DFT results

Calculations on Zn₂Cd₃S₃Se₂ in R3m (-4.5% uniaxial strain along [1-100]) with PBEsol yield an orientationally averaged effective hole mass (harmonic average) of 0.242 m_0, an E_strained − E_unstrained of 9.063 meV/atom and a uniaxial stress (tension positive) of -2.466 GPa.

With PBE, we obtain for Nb₂TaSrO₆ in Amm2 a calculated E_gap of 0.00 eV.

Calculations on InTe in P6₃/mmc with PBE0 yield a calculated E_gap of 1.40 eV. Measurements on InTe (P63/mmc) find a band gap of 1.8 eV (film, 2 layers, scanning tunnelling spectroscopy).

With PET-OMat-S (machine-learned potential), we obtain for SbFeO3 in R3m (+1.5% uniaxial strain along [1-100]) an E_strained − E_unstrained of -0.629 meV/atom and a uniaxial stress (tension positive) of -2.386 GPa.

With PBEsol, we obtain for chalcopyrite TlCuSe₂ (-2.25% biaxial strain in the (110) plane, other dimensions held) a mean nearest-neighbour (NN) spacing of 2.429 Å, a distance from thallium to the closest atom in its first coordination shell of 2.669 Å and a longest center-to-vertex distance in the Tl coordination polyhedron of 2.674 Å.

With GW (G0W0@LDA), we obtain for GaInP₂ in P3m1 (+1.2% biaxial strain in the (0001) plane) a calculated E_gap of 1.14 eV. In the lab, unstrained Ga0.5In0.5P (alloy, F-43m) shows a band gap of 1.98 eV.

Calculations on WC-type WN with PET-OMAD-S (machine-learned potential) (remark: without LO-TO splitting) yield a highest phonon wavenumber at q = 0 (without LO–TO splitting) of 470 cm⁻¹.

Calculations on SnGeCO in R3m with PBE+D3(BJ) yield an atomic volume of 15.1 A^3/atom.

With PET-OMat-S (machine-learned potential), we obtain for NbSnH₄ in R-3m a stiffness matrix element C44 of 2.94 GPa.

With MACE-MPA-0 (machine-learned potential), we obtain for VCrB7C in Pm (+2.25% biaxial strain in the (001) plane, other dimensions held) an E_strained − E_unstrained of 14.82 meV/atom and a mean in-plane stress σ∥ (positive = tensile) of 13.26 GPa.

With PBEsol, we obtain for TiZrO₄ in Cm a me* of 1.89 m_0.

Calculations on Sc₄YN₅ in I4/m (+2% biaxial strain in the (110) plane) with PW91 yield a calculated E_gap of 0.00 eV.

Calculations on Sn₄Ge₄Te₉S₃ in P1 (-4.5% uniaxial strain along [100], other dimensions held) with HSE06@PBE (remark: doubtful: the k-points may have missed a band edge, or a crossing of bands) yield a calculated E_gap of 0.71 eV.

Calculations on R8 Si with MACE-MPA-0 (machine-learned potential) (remark: doubtful: this method may have relaxed the cell to another structure than the given one) yield an atomic volume of 18.4 A^3/atom. In experiments on Si (Fd-3m), the volume is 20.02 Å³/atom (298 K, diffraction).

With LDA, we obtain for NbFeLiO₄ in Imma (+1.2% uniaxial strain along [100]) a magnetic moment per atom of 0.57 μB/atom.

With optB88-vdW, we obtain for TaSi₂C₃ in Imm2 (+3% biaxial strain in the (001) plane, other dimensions held) a near-Fermi-level density of states (DOS, window half-width ≈ 0.2 eV) of 0.227 states/eV per atom.